Calculated properties

Q: What does DFT-r2SCAN give for the SrAgNiAs2 (100) surface (space group I-4m2) (slab thickness = 6.4 Å)?
A: The near-Fermi-level density of states (DOS, window half-width ≈ 0.2 eV) is 0.479 states/eV per atom.

Q: What does PBE+D3(BJ) give for a Cl-on-S substitution in Sn3SSe5 (space group P3m1) (on 1 of 4 sublattice sites) (remark: doubtful)?
A: The substitutional energy is -0.48 eV.

Task: estimate the DFT-PBEsol result for the (100) surface plane of zirconia (ZrO2) (space group P42/nmc) (slab thickness = 9.1 Å).
Answer: VBM depth below vacuum 5.13 eV

Q: What does PW91 give for the HInO2 (100) surface (space group Pmn21) (slab thickness = 8.3 Å)?
A: The VBM depth below vacuum is 6.09 eV.

Q: What does DFT-r2SCAN give for Br substituting for Te in Hf2SSe2Te (space group P3m1) (11.1% Br) (remark: doubtful)?
A: The near-Fermi-level density of states (DOS, window half-width ≈ 0.4 eV) is 0.142 states/eV per atom.

Q: What does DFT-PBE give for a nanosheet of ordered Ti0.75Zr0.25Se1.75Te0.25 (remark: doubtful: it includes the strain energy of another functional's geometry)?
A: The ΔEf is -1.10 eV per atom.

Q: What does HSE06@PBE give for ordered Sn1.5Ge1.5N4 (space group R3)?
A: The calculated widest DOS gap near the Fermi level EF is 1.852 eV and the calculated energy separation between the highest filled and lowest empty states is 1.852 eV.

Task: estimate the DFT-PBEsol result for the (001) surface of TiWAl (space group Fmm2) (7.0 Å film).
Answer: workfunction 4.54 eV

Q: What does DFT-PBE give for the ordered In0.6Al0.4P0.2As0.8 (11-20) surface (space group R3m) (slab thickness = 8.4 Å)?
A: The calculated Eg (direct) is 1.181 eV.

Task: estimate the DFT-PBEsol result for a neutral Al vacancy defect in NbAl12 (space group Im-3) (26-atom host supercell, Al-rich regime) (remark: doubtful).
Answer: formation enthalpy 1.58 eV

Task: estimate the DFT-PBEsol result for the CuPt-ordered In0.5Al0.5P (11-20) surface (slab thickness = 8.0 Å).
Answer: VBM depth below vacuum 5.55 eV

Experimentally, bulk LiCl (Fm-3m) has a band gap of 9.33 eV.
Q: What does DFT-HSE06 give for the (110) surface of rock-salt LiCl (space group Fm-3m) (9.0 Å film)?
A: The calculated E_gap is 6.15 eV.

Task: estimate the DFT-PBE result for the SrPbCl4 (11-20) surface (space group R-3m) (slab thickness = 7.5 Å).
Answer: surface formation energy 0.23 J/m2

Q: What does PBE+D3(BJ) give for hafnium silicon telluride (HfSiTe) (space group P4/nmm)?
A: The near-Fermi-level density of states (DOS, window half-width ≈ 0.4 eV) is 0.205 states/eV per atom.

Task: estimate the revPBE+D3(BJ) result for Rb2AgInCl6 double perovskite.
Answer: ΔEf -1.53 eV per atom

Task: estimate the PET-MAD-S 1.6 (machine-learned potential) result for ordered LaMg0.25Zn0.75 (space group Im-3m).
Answer: isotropic aggregate VS 1.555 km s⁻¹ and θD from elastic constants 172.2 K

Q: What does DFT-PBE give for the TiCrN2 (110) surface (space group P4/mmm) (slab thickness = 8.4 Å)?
A: The surface formation energy is 1.13 J/m2.

Q: What does PBE+D3(BJ) give for the (11-20) surface of GeSi2C2Sn (space group P3m1) (3.5 Å film)?
A: The EA is 4.20 eV.

Q: What does SevenNet-0 (machine-learned potential) give for a neutral In vacancy (3-fold site) in In2CTe (space group R3m) (under -1% of biaxial strain in the (0001) plane (on the ordered crystal's own axes), 28-atom cell, from the pure elements)?
A: The formation enthalpy is 3.14 eV.

Task: estimate the PET-OMat-S (machine-learned potential) result for the (001) surface plane of copper diselenide (CuSe2) (space group Pa-3) (slab thickness = 6.0 Å).
Answer: surface formation energy 0.11 J/m2

Q: What does DFT-PBE give for the KSb2 (010) surface (space group C2/m) (slab thickness = 6.3 Å) (remark: doubtful: the gap is so narrow that the bands may be crossed or inverted)?
A: The calculated Eg (direct) is 0.180 eV.

Q: What does MACE-MPA-0+D3(BJ) (machine-learned potential) give for a neutral O self-interstitial in ordered Zr0.25Ti0.75O2 (space group Cm) (36-atom simulation cell, with respect to the elemental phases)?
A: The formation enthalpy is 0.80 eV.

When BaS2 (C2/c) is measured, the volume is 29.04 Å³/atom (diffraction).
Q: What does PBE+D3(BJ) give for barium disulfide (BaS2) (space group Cmcm)?
A: The V/N is 30.9 Å³/atom.

Task: estimate the DFT-PBEsol result for a N-on-O substitution in thorium dioxide (ThO2) (space group I4/mmm) (-2% (001) epitaxial strain, dopant fraction 1/16).
Answer: M_tot per cell 1 μB and largest atomic spin magnetic moment 0.532 μB